Compound & Symmetry & Case & Functional & Incompressibility [GPa] & experimental value \\
\hline
MoGeSi & I4mm & - & PET-OMAD-S (machine-learned potential) & 186 & - \\
ZnTe & - & - & DFT (PBEsol) & 52 & bulk modulus = 51 GPa (zincblende) \\
TiNbB & P3m1 & - & r2SCAN meta-GGA & 140 & - \\
AuCu$_2$In & P-3m1 & - & PET-MAD-S 1.6 (machine-learned potential) & 104 & - \\
WMo$_2$Ru & Fm-3m & - & PET-OMAD-S (machine-learned potential) & 279 & - \\
Na$_2$LiY$_3$S$_6$ & C2/m & - & PET-OMAD-S (machine-learned potential) & 47 & - \\
CdZn$_3$O$_4$ & P-43m & - & PBE+D3(BJ) & 155 & - \\
β-Li$_3$Sb & - & - & DFT (PBEsol) & 34 & - \\
Y$_3$Cu$_2$Au & P-3m1 & - & PET-OMAD-S (machine-learned potential) & 79 & - \\
ScGaN2 & P3m1 & - & DFT (PBE) & 151 & - \\
MgNiAs & F-43m & - & DFT-LDA & 112 & - \\
rhombohedral GeTe & - & -1% (0001) biaxial strain & DFT (PBEsol) & 46 & unstrained GeTe (rhombohedral, R3m): bulk modulus = 38.7 GPa (ceramic, 300 K, derived from ultrasonic sound velocities) \\
antiperovskite La$_3$InN & - & - & DFT (PBEsol) & 72 & - \\
YAgO$_2$ & P6$_3$/mmc & - & DFT-LDA & 128 & - \\
tetragonal PbTiO$_3$ & P4mm & - & DFT (PBEsol) & 73 & bulk modulus = 85.7 GPa (tetragonal perovskite, X-ray diffraction) \\
HfTiCN & P3m1 & - & SevenNet-l3i5 (machine-learned potential) & 248 & - \\
tetragonal YPO$_4$ & - & - & PET-OMAD-S (machine-learned potential) & 143 & bulk modulus = 149 GPa (zircon, 300 K, synchrotron powder XRD) \\
BaLi & Pm-3m & - & PET-OMAD-S (machine-learned potential) & 10 & - \\
Sr$_4$H$_4$Br$_3$Cl & I4mm & - & DFT (PBEsol) & 39 & - \\
PdAgSnSb & P3m1 & - & DFT (PBEsol) & 89 & - \\
beta-H$_2$CdO$_2$ & - & -0.8% (0001) biaxial strain & PBE+D3(BJ) & 49 & unstrained H2CdO2 (P-3m1): bulk modulus = 37.6 GPa (powder, 300 K, X-ray diffraction in a diamond anvil cell) \\
Mg$_3$SbAs & C2/m & - & DFT (PBEsol) & 49 & - \\
rock-salt PbSe & - & P = 6 GPa & DFT (PBE) & 72 & PbSe (Fm-3m) at ambient pressure: bulk modulus = 48.5 GPa \\
rock-salt CaS & - & - & DFT (PBE) & 57 & bulk modulus = 64 GPa \\
SrGaSiH & P3m1 & -2% (0001) biaxial strain & DFT (PBEsol) & 64 & - \\
CuMgO2 & P-4m2, #115 & - & MACE-MPA-0 (machine-learned potential) & 120 & - \\
In$_2$AlSb$_3$ & Imm2 & - & PET-OMAD-S (machine-learned potential) & 45 & - \\
AuCu3-type LuPd$_3$ & - & - & PET-OMAD-S (machine-learned potential) & 153 & - \\
rock-salt LuS & - & - & MACE-MPA-0 (machine-learned potential) & 104 & - \\
PtAl$_3$ & P-6m2 & - & PET-OMAD-S (machine-learned potential) & 105 & - \\
GaAs & - & - & DFT (PBEsol) & 69 & bulk modulus = 75 GPa (cubic) \\
AlBAs2 & P-4m2 & - & DFT (PBEsol) & 96 & - \\